ZrS2 in P63/mmc | rev-vdW-DF2 | electronic DOS in a window of about ±0.2 eV centered on the Fermi energy 0.242 states/eV per atom
Cu3Bi3Te5Se in Cm | DFT-HSE06 (remark: doubtful: the cells may differ in a second way, such as a distortion that only some of them made, so their differences needn't come from the stated change) | V/N 28.6 Å^3/atom
C12H10Cl2HgN2O4 in P-1, -3% isotropic strain within the (001) plane | DFT (LDA) | average electron effective mass 4.38 m0
RuY in Pm-3m | r2SCAN+D3(BJ)-ATM | electronic DOS in a window of about ±0.2 eV centered on the Fermi energy 0.660 states/eV per atom | avg. Fermi velocity vF 7.030 10⁵ m/s
AlHfPd6 in Amm2 | MACE-MPA-0 (machine-learned potential) | E_f -0.77 eV atom⁻¹
LiO2Ta in P3m1, P3m1 chemical order, 38% hetero-pairs | DFT-PBEsol | E_f -2.20 eV atom⁻¹
CHf4Mg2N in P-3m1 | PET-OMAD-S (machine-learned potential) | elastic stiffness c44 45.39 GPa | Poisson's ratio (Hill) 0.249 | isotropic aggregate VP 4.282 km s⁻¹ | transverse wave speed cT in a polycrystalline solid 2.475 km s⁻¹ | elastic-constant Debye temperature TD 316.8 K
AsCu2GaSe4 in I-4 | DFT-PBEsol | E_f -0.20 eV atom⁻¹
AgAlCu4 in C2/m | DFT-r2SCAN (remark: without LO-TO splitting) | highest-frequency Γ mode without LO–TO splitting 296 cm-1
ferroelectric perovskite cadmium metatitanate in Pna21, -2.25% isotropic strain within the (010) plane | r2SCAN+rVV10 | V/N 10.7 Å^3/atom [measured: unstrained CdTiO3 (Pna21): volume 11.03 Å³/atom (diffraction)]
Ag2LiRbTe2 in P-3m1 | DFT-HSE06 | V/N 28.3 Å^3/atom
NaCaIrH6 in P4/nmm | DFT (LDA) | E_f -0.69 eV atom⁻¹
PtGeTe in Pca21 | DFT-r2SCAN | elastic-constant Debye temperature TD 314.4 K
CoNi4Pd in Pmmm | DFT-r2SCAN | electronic DOS in a window of about ±0.2 eV centered on the Fermi energy 1.083 states/eV per atom | spin polarization near EF -74.40 % | max. atomic spin moment ms 1.999 Bohr magnetons
Ba2ZnO3 in P-3m1 | rigid-ion Morse (force field) (remark: doubtful: it relaxed to a cell whose proportions differ from the given one's by over 8%) | elastic stiffness c11 24.17 GPa | elastic stiffness c12 119.8 GPa | elastic stiffness c13 54.48 GPa | elastic stiffness c33 155.3 GPa | elastic stiffness c44 45.38 GPa
Zr2NbB4 in Immm | DFT-PBEsol | E_f -0.84 eV atom⁻¹